DFT results

According to PET-MAD-S 1.6 (machine-learned potential), AuCuIn₄ (No. 123) ((110) plane strained biaxially by +0.5%) has a volume of 22.4 Å³/atom. Measurements on VS4 (C2/c) find a volume of 20.99 Å³/atom (diffraction). According to rVV10, patronite VS4 (C2/c) has a volume of 21.0 Å³/atom. According to PET-OMat-S (machine-learned potential), TaPt₈ (No. 139) (ε_[100] = +1.6%, uniaxial) has a volume of 15.8 Å³/atom. At the rVV10 level, germanium(IV) selenide (GeSe₂) (No. 186) ((0001) plane strained biaxially by -1.5%) shows a volume of 23.2 Å³/atom. At the PBEsol+D3 level, CsAgPbF₆ (No. 149) shows a volume of 21.7 Å³/atom. According to r2SCAN meta-GGA, ordered MgSe₀.₅Te₀.₅ (No. 166) (at 4 GPa) has a volume of 21.9 Å³/atom. Experiment gives BaZnBO3F (P-6) a volume of 13.59 Å³/atom (diffraction). According to r2SCAN+D3(BJ)-ATM, BaZnBO₃F (No. 174) has a volume of 13.5 Å³/atom. At the SevenNet-0 (machine-learned potential) level, RuNiCu (No. 107) shows a volume of 12.2 Å³/atom. At the mBEEF level, LaRuCuB₂ (No. 119) shows a volume of 14.4 Å³/atom. According to DFT-LDA, Mg₂Cd₃HgS₆ (No. 156) has a volume of 23.8 Å³/atom. At the r2SCAN meta-GGA level, CuPt-ordered In₀.₅Ga₀.₅P ((10-10) plane strained biaxially by +1%) shows a volume of 23.3 Å³/atom. Measurements on YOF (R-3m) find a volume of 13.10 Å³/atom (diffraction). At the GGA-PBEsol level, yttrium oxide fluoride (YOF) (No. 129) shows a volume of 11.4 Å³/atom.